Simulation summary

## corundum-type gallium oxide, wavelength: 589
DFT-HSE06 results
589 nm refractive index calculated with the HSE06 hybrid functional: 1.91
HSE06 birefringence at 589 nm: 0.025

## Hf2AuAl3 (R-3m), (12-32) surface
r²SCAN+rVV10 results
work function Φ: 4.14 eV

## Sr₂InAl₃ (Cm)
DFT-r2SCAN results
smallest principal value of the phonon-limited resistivity tensor at 300 K: 21.28 uOhm cm

## Fe₇PtN₂ (P4/mmm)
Meep, on r²SCAN results
wire-grid polarizer extinction ratio at 193 nm: 18.3 dB
pass-axis transmittance of the wire grid at 193 nm: 30 %

## SmSF (P4/nmm)
r²SCAN+rVV10 results
volume: 17.1 Å³ per atom
lab value: volume = 17.29 Å³/atom (diffraction)

## AgMg₂GaSe₄ (Pmn2₁), temperature: 300
derived from AMSET without the carriers' screening of phonons (r²SCAN's bands fitted to HSE06's, with spin-orbit coupling), and from the phonons' Boltzmann equation (r²SCAN) results
maximum n-type thermoelectric figure of merit at 600 K (κL scaled from 300 K): 0.2121

## Sc₂Mn₃Fe (Cmcm)
DFT-r2SCAN results
remark: the magnetic order is undecided
highest magnetic moment on any atom: 3.37 Bohr magnetons
μ_0M_s: 0.42 T
magnitude of the spin polarization at the Fermi level: 1 %
energy gain of the FM state over the most stable alternative spin configuration: -130 meV per magnetic atom

## K2HgSnTe4 (I-42m)
r²SCAN+rVV10 results
formation enthalpy: -0.69 eV per atom

## MgNbPd6 (Fm-3m)
r²SCAN, from the optical spectrum results
ħω_p (Drude): 4.06 eV

## Bi₂Ga₄O₉ (P2₁2₁2), temperature: 900, bands: hse06, carriers: electrons, doping: 19
derived from AMSET without the carriers' screening of phonons (r²SCAN's bands fitted to HSE06's, with spin-orbit coupling), and from the phonons' Boltzmann equation (r²SCAN) results
maximum n-type thermoelectric figure of merit at 900 K (κL scaled from 300 K): 0.1755

## Ti₂VC₃ (P3̄m1)
DFT-r2SCAN results
formation enthalpy: -0.84 eV per atom

## RbNaSnTe₅ (I4/mcm)
r²SCAN+rVV10 results
crystallographic density Dx: 5.38 g cm⁻³
formation energy ΔEcp relative to the most competing phases: -8 meV per atom
cohesive energy: 2.85 eV per atom

## ZrTi₂ (P6/mmm)
DFT-r2SCAN results
net transport spin polarization along the majority-spin direction: 0.00 %
minimum plasma energy ħω_p over all directions: 2.63 eV
highest Drude plasma frequency along any direction: 2.69 eV
ρλ product: 19.6 10⁻¹⁶ Ω m²
minimum ρλ over the transport axes: 19.1 10⁻¹⁶ Ω m²
ρλ along the worst axis: 19.8 10⁻¹⁶ Ω m²

## Nb₃Co (Pm3̄n)
DFT-r2SCAN results
volume: 16.3 Å³ per atom

## Zr4Cu3 (I4/mmm)
DFT-r2SCAN results
formation enthalpy: -0.11 eV per atom

## pyrite-type MgSe₂
DFT-r2SCAN results
maximum directional lattice thermal conductivity at 300 K from the Boltzmann transport equation with r2SCAN: 6.41 W/m·K

## strontium orthotellurate (P2₁/c)
Meep, on r²SCAN with the gap of HSE06 results
metalens zone efficiency at 365 nm: 41.4 %

## Ba₂AlV₂F₁₁ (P3₂)
derived from displacements and Berry phases for the dielectric response (r²SCAN+U) results
average frequency ω_avg of the polar lattice vibrations: 74 1/cm

## HoRh₃Si₇ (R3̄c)
r²SCAN, from the optical spectrum results
ħω_p (Drude): 1.68 eV

## HfZr₂Co₉ (R3̄m), (101̄1) face
DFT-r2SCAN results
specific surface energy: 2.28 J/m²

## ZnScGaO₄ (R3m)
DD-RSH-CAM with spin-orbit coupling results
calculated band-gap energy: 5.64 eV

## Ga2AlAsTe3 (P1)
DFT-r2SCAN results
magnetization M: 0.00 μB/atom

## Mg₂InSbO₆ (R3)
DFT-HSE06 results
formation enthalpy: -2.06 eV per atom

## cubic spinel CuIn₅S₈
r²SCAN+rVV10 results
modulus of rigidity (G): 29 GPa
Young's modulus of elasticity: 77 GPa